{"formula": "tetragonal Y3Ru2Au", "sg": "P4/mmm", "xc": "SG4", "minimum optical phonon frequency ω_min at the Γ point (imaginary modes negative) [cm^-1]": 60.71}
{"formula": "Fe2PtNi4", "sg": "Imm2", "xc": "EAM (force field)", "B0 [GPa]": 168}
{"formula": "rhombohedral GaAl4N2P3", "sg": "R3m", "case": "(10-10) in-plane biaxial strain of +1.6%", "xc": "GGA-PBEsol", "ΔE vs. the undeformed cell [meV atom⁻¹]": 5.111, "average of the two in-plane principal stresses (tension taken as positive) [GPa]": 3.246}
{"formula": "trigonal CdMg3Zn4Se8", "sg": "P3m1", "xc": "PET-OMAD-S (machine-learned potential)", "formation energy per atom [eV/atom]": -0.8}
{"formula": "orthorhombic Ag5Pd5Sn2", "sg": "Pmm2", "case": "Pmm2-ordered, unlike-pair fraction 17%", "xc": "GGA-PBEsol", "formation energy per atom [eV/atom]": -0.2}
{"formula": "orthorhombic Pd2Cu7Sn3", "sg": "Imm2", "xc": "r2SCAN+rVV10", "formation energy per atom [eV/atom]": -0.1}
{"formula": "V3NiO8", "sg": "Cm", "xc": "GGA-PBEsol", "density of states within about 0.4 eV of the Fermi energy [states/eV per atom]": 0.346, "electron spin polarization in an energy window around EF [%]": 36.50, "largest local spin magnetic moment μ_spin [Bohr magnetons]": 1.239}
{"formula": "monoclinic In3GaAl2Sb5P", "sg": "Cm", "xc": "r²SCAN", "V/N [Å³/atom]": 30}
{"formula": "rhombohedral AlSiSbN4", "sg": "R3", "xc": "PET-MAD-S 1.6 (machine-learned potential)", "remark": "without LO-TO splitting", "highest phonon wavenumber at q = 0 (without LO–TO splitting) [cm^-1]": 1194}
{"formula": "orthorhombic Hf2Ti2In", "sg": "Pmmm", "xc": "r²SCAN", "density of states within about 0.2 eV of the Fermi energy [states/eV per atom]": 0.995}
{"formula": "orthorhombic Ti6MoCu", "sg": "Pmmm", "xc": "MACE-MPA-0 (machine-learned potential)", "ΔE relative to the I4/mmm configuration [meV atom⁻¹]": 7.206}
{"formula": "BiInO3", "sg": "Pcca", "xc": "GGA-PBEsol", "calculated band gap [eV]": 1.3}
{"formula": "tetragonal BaRh2P2", "sg": "I4/mmm", "xc": "r²SCAN", "formation energy per atom [eV/atom]": -1.1}
{"formula": "tetragonal Al2CS", "sg": "P-4m2", "xc": "HISS", "calculated minimum direct band gap [eV]": 2.764, "directionally averaged hole effective mass (harmonic mean) [m₀]": 0.486}
{"formula": "Li3PSe4", "sg": "I-42m", "xc": "vdW-DF3-opt1", "V/N [Å³/atom]": 23}
{"formula": "hexagonal EuNi2Ga", "sg": "P63/mmc", "xc": "GGA-PBEsol", "mass density [g/cm^3]": 8.095, "mean nearest-neighbour distance [Å]": 2.497, "cell length a [Å]": 4.097, "unit-cell edge length c [Å]": 9.572, "⟨d⟩ from the Eu site to its 2 NNs [Å]": 2.791}
{"formula": "rhombohedral HfS2", "sg": "R-3m", "xc": "DD-PBE0", "calculated minimum direct band gap [eV]": 2.583}
{"formula": "MgLaLuO4", "sg": "Aem2", "case": "at 6 GPa", "xc": "r²SCAN", "maximum first-shell bond length around magnesium [Å]": 2.048, "volume change [%]": -3.909}
{"formula": "monoclinic Rh3ReAs4", "sg": "Pm", "case": "(001) in-plane biaxial strain of -2%", "xc": "r²SCAN", "density of states within about 0.2 eV of the Fermi energy [states/eV per atom]": 0.462, "ΔE vs. the undeformed cell [meV atom⁻¹]": 10.71, "average of the two in-plane principal stresses (tension taken as positive) [GPa]": -5.639}
{"formula": "monoclinic InNbS3", "sg": "P21/m", "case": "+1% (100) biaxial strain, out-of-plane dimension fixed", "xc": "r2SCAN+D3(BJ)", "mean nearest-neighbour distance [Å]": 2.627, "shortest center-to-vertex distance in the Nb coordination polyhedron [Å]": 2.536, "maximum first-shell bond length around niobium [Å]": 2.631}
{"formula": "monoclinic Rb3NaAg2Bi2", "sg": "Pm", "xc": "HSE06", "calculated band gap [eV]": 1.1}
{"formula": "KAgHgS2", "sg": "C2/m", "case": "-3% biaxial strain in the (010) plane", "xc": "GW (G0W0@HSE06)", "calculated band gap [eV]": 1.5}
{"formula": "rhombohedral AuVO3", "sg": "R-3", "xc": "HSE06", "calculated band gap [eV]": 1.6}
{"formula": "monteponite (CdO)", "case": "(001) in-plane biaxial strain of -0.8%", "xc": "r²SCAN", "V/N [Å³/atom]": 13, "observed": "unstrained CdO (Fm-3m): volume = 12.94 Å³/atom (diffraction)"}